SnGeSe$_4$ (space group P2/m) / r²SCAN+SOC (remark: doubtful: the gap is so narrow that the bands may be crossed or inverted) / calculated smallest valence-to-conduction band gap at the same k-point: 0.387 eV
Fe2PtNi (space group P2/m) / GGA-PBE / volume: 13 Å³ per atom
MoWS$_2$Se$_2$ (space group P$\bar{6}$m2), uniaxial [1$\bar{1}$00] strain of -0.5% / PET-OMat-S+D3(BJ) (machine-learned potential) / volume: 19 Å³ per atom
Sn$_2$Cu$_2$Th (space group P4/nmm) / GGA-PBEsol / electronic density of states near the Fermi level (within about 0.2 eV): 0.294 states/eV per atom
Ti$_3$Sr$_2$BaO$_9$ (space group P4/mmm) / GGA-PBEsol / effective mass of electrons: 0.55 m_e
Mn$_2$P$_2$S$_3$Se$_3$ (space group R3), (0001) in-plane biaxial strain of +1% / rev-vdW-DF2 / maximum local spin moment: 4.158 μ_B / strain energy per atom: 1.511 meV per atom / mean in-plane normal stress in the tension-positive convention: 1.191 GPa; vs measured: unstrained MnPS1.5Se1.5 (alloy, layered rhombohedral, MnPSe3 type, R-3): ordered moment = 4.37 μB (for Mn, 15 K, neutron magnetic PDF)
Zr$_3$Si$_5$Ge$_8$ (space group Pmm2) / PW91 / electronic density of states near the Fermi level (within about 0.4 eV): 0.535 states/eV per atom
HfZrO$_4$ (HZO) (space group P$\bar{4}$m2), (001)-plane biaxial strain: -1.5%, cell clamped out of plane / MACE-MPA-0 (machine-learned potential) (remark: without LO-TO splitting) / highest optical phonon frequency at Γ: 663 cm^-1
AgCd (space group P4/mmm) / GGA-PBE / K$_0$: 74 GPa
VTiO$_4$ (space group I$\bar{4}$m2) / SevenNet-0 (machine-learned potential) / volume: 12 Å³ per atom
GeSb2Se4 (space group R3m) / MACE-MPA-0 (machine-learned potential) (remark: doubtful: it includes the strain energy of another functional's geometry) / ΔE$_f$: -0.2 eV atom⁻¹
TaIrO4 (space group P21/c) / RPBE (remark: doubtful: the gap is so narrow that the bands may be inverted) / hole effective mass (harmonic mean over directions): 0.982 m_e
TiSi2-type titanium digermanide, (001)-plane biaxial strain: -2.25%, cell clamped out of plane / r²SCAN / electronic density of states near the Fermi level (within about 0.2 eV): 0.336 states/eV per atom / strain energy per atom: 14.71 meV per atom / mean in-plane normal stress in the tension-positive convention: -6.692 GPa
rock-salt zinc oxide (space group Fm$\bar{3}$m) / GGA-PBEsol / ε(0): 26; vs measured: ZnO (P63mc): static permittivity = 8.33
NbTaSb$_2$ (space group Imm2) / GGA-PBEsol / ΔE$_f$: -0.1 eV atom⁻¹
TiO2 (space group Fd-3m) / PBE+U / volume: 26 Å³ per atom; vs measured: TiO2 (P42/mnm): volume = 10.41 Å³/atom (diffraction)